Simulation summary

Crystal & Space group & System & Method & Calculated energy band gap [eV] & experimental value \\
\hline
1T-HfS2 & P-3m1 & sheet, 5 layers & HSE06 & 1.8 & bulk HfS2 (1T octahedral layered, P-3m1): band gap = 1.96 eV \\
ZrSnSe$_2$S$_2$ & P2/m & two-dimensional (2D) nanosheet, N = 3 layers & PBE+D3(BJ) & 0.0 & - \\
orthorhombic MnCoSi & Pnma & - & GGA-PBE & 0.0 & - \\
matlockite-type BaFCl & P4/nmm & - & GGA-PBE & 5.4 & - \\
β-tin Si & I41/amd & (001) surface, 22.4 Å film & revPBE & 0.0 & bulk Si (phase not stated): band gap = 1.12 eV (indirect, intrinsic) \\
AuCuAl2 & P21/m & - & RPBE & 0.0 & - \\
hcp Ag & P63/mmc & (10-10) surface, 12.4 Å film & revPBE & 0.0 & bulk Ag (Fm-3m): band gap = 0 eV (a metal, no gap) \\
ordered AlAs$_{0.75}$P$_{0.25}$ & P-43m & - & GGA-PBE & 1.4 & - \\
ordered Zr$_{0.5}$Ti$_{0.5}$O$_2$ & Pmn2$_1$ & (100)-oriented surface, slab thickness = 3.9 Å & PBE+U & 4.4 & bulk Zr0.5Ti0.5O2 (alloy, Pbcn): band gap = 3.65 eV (diffuse reflectance at room temperature) \\
CO2 & - & (0001) film, about 8 Å thick & HSE06@PBE & 7.6 & - \\
WZrSi$_2$ & - & film, in (010) orientation,, thickness ≈ 10 Å, indices referred to the ordered cell & GGA-PBE & 0.0 & - \\
Zr2TiSnS8 & - & sheet & HSEsol & 1.4 & - \\